Computed values

formula  symmetry  system  expt.  functional  remark  result
Ga2In2BAs5  Cm  In_i^0, periodic cell with 50 atoms  -  DFT-PBEsol  -  calculated max. energy gap near EF 0.223 eV; calculated energy separation between the highest filled and lowest empty states 0.000 eV
Pb6MgS7  P-1  -  -  DFT-HSE06  -  calculated max. energy gap near EF 1.270 eV; calculated energy separation between the highest filled and lowest empty states 1.270 eV
Li6UO6  R-3m  Na substituting for Li, 16.7% Na  -  DFT-HSE06  -  calculated max. energy gap near EF 4.149 eV; calculated energy separation between the highest filled and lowest empty states 4.149 eV
tetragonal lead(II) oxide  -  Cr_Pb, 1/16 substitution  undoped PbO (α-PbO litharge, tetragonal, P4/nmm): band gap 1.92 eV  DD-r²SCANH  -  calculated max. energy gap near EF 2.237 eV; calculated energy separation between the highest filled and lowest empty states 2.237 eV; net spin magnetisation per cell 4 Bohr magnetons
Ba2CrNbO6  Fm-3m  Co substituting for Cr, 1 in 4  -  DFT-HSE06  not the ground state; doubtful  calculated max. energy gap near EF 1.431 eV
MgCd2Te3  P21  -  -  PBE0  -  calculated max. energy gap near EF 2.671 eV; calculated energy separation between the highest filled and lowest empty states 2.671 eV
V3Ba2O9  P21  -  -  r²SCAN+D3(BJ)-ATM  doubtful  calculated max. energy gap near EF 1.350 eV
HgNaPO4  Cmcm  As_P, 1/4 substitution  -  B3LYP  -  calculated max. energy gap near EF 3.502 eV; calculated energy separation between the highest filled and lowest empty states 3.502 eV
orthorhombic cesium lead chloride  Pnma  -  -  DSH  -  calculated max. energy gap near EF 4.100 eV; calculated energy separation between the highest filled and lowest empty states 4.100 eV
Zn4Cd3Se7  R3  -  -  DFT-HSE06  -  calculated max. energy gap near EF 1.947 eV; calculated energy separation between the highest filled and lowest empty states 1.947 eV
HfSiC2  P-4m2  Sb_Si, 1/8 substitution  -  DFT-HSE06  -  calculated max. energy gap near EF 0.354 eV; calculated energy separation between the highest filled and lowest empty states 0.000 eV
γ-tellurium dioxide  -  Y_Te, 1/8 substitution  undoped TeO2 (α, P41212): optical gap 3.75 eV  DFT-HSE06  doubtful: a missing or small moment may come from starting with too little spin, or none  calculated max. energy gap near EF 3.733 eV; calculated energy separation between the highest filled and lowest empty states 0.000 eV
barium orthovanadate (Ba3V2O8)  R-3m  Sr_Ba (10-fold site), 8.33% Sr doping  undoped Ba3V2O8 (R-3m): band gap 3.57 eV (powder, UV-vis diffuse reflectance)  DD-RSH-CAM+SOC  -  calculated max. energy gap near EF 7.418 eV; calculated energy separation between the highest filled and lowest empty states 7.418 eV
AlGa3InN5  Imm2  V_Al^0, periodic cell with 50 atoms  -  HISS  doubtful  calculated max. energy gap near EF 0.982 eV
ZrBi2SrO6  R3  Sb_Bi (site 2 of 2), 1/8 substitution  -  DFT-r2SCAN  doubtful: the cell isn't fully relaxed  calculated max. energy gap near EF 3.406 eV; calculated energy separation between the highest filled and lowest empty states 3.406 eV
Al3B2As5  Cm  P_As (next to 2 Al and 2 B), 1/25 substitution  -  DFT-HSE06  -  calculated max. energy gap near EF 1.368 eV; calculated energy separation between the highest filled and lowest empty states 1.368 eV
Fr2ScAgCl6  I4/mmm  S substituting for Cl, 1 in 18  -  DFT-HSE06  -  calculated max. energy gap near EF 2.849 eV; calculated energy separation between the highest filled and lowest empty states 1.109 eV; net spin magnetisation per cell 1 Bohr magnetons; highest spin magnetic moment among all atomic sites 0.512 Bohr magnetons
Cu2K2GeS4  P2/c  -  Cu2K2GeS4 (monoclinic): band gap 2.3 eV (single crystal)  DFT-HSE06  -  calculated max. energy gap near EF 2.653 eV; calculated energy separation between the highest filled and lowest empty states 2.653 eV
ZrLi2K2Te4  C222  Nb_Zr, 1/4 substitution  -  HISS  doubtful  calculated max. energy gap near EF 1.758 eV
thortveitite-type indium germanate  C2/m  Cu_In, 1/6 substitution  undoped In2Ge2O7 (C2/m): band gap 4.43 eV  DFT-HSE06  -  calculated max. energy gap near EF 2.485 eV; calculated energy separation between the highest filled and lowest empty states 2.485 eV; net spin magnetisation per cell 2 Bohr magnetons; highest spin magnetic moment among all atomic sites 1.132 Bohr magnetons
Ga3AlP2Sb2  C2  Te substituting for P, 1 in 8  -  rev-vdW-DF2  -  calculated max. energy gap near EF 0.748 eV; calculated energy separation between the highest filled and lowest empty states 0.000 eV
RhRb3F6  P-1  V_F^0 (site 1 of 3), periodic cell with 30 atoms  -  DFT-HSE06  -  calculated max. energy gap near EF 3.317 eV; calculated energy separation between the highest filled and lowest empty states 3.317 eV; net spin magnetisation per cell 1 Bohr magnetons; highest spin magnetic moment among all atomic sites 0.654 Bohr magnetons
W2SSeTe2  P3m1  -  -  GW (G0W0@r²SCAN)  -  calculated max. energy gap near EF 0.709 eV; calculated energy separation between the highest filled and lowest empty states 0.709 eV
AuCuCs2Cl6  I4/mmm  Se_Cl (next to 1 Au), 1/18 substitution  -  r²SCANh  -  calculated max. energy gap near EF 1.585 eV; calculated energy separation between the highest filled and lowest empty states 0.511 eV; net spin magnetisation per cell 1 Bohr magnetons; highest spin magnetic moment among all atomic sites 0.574 Bohr magnetons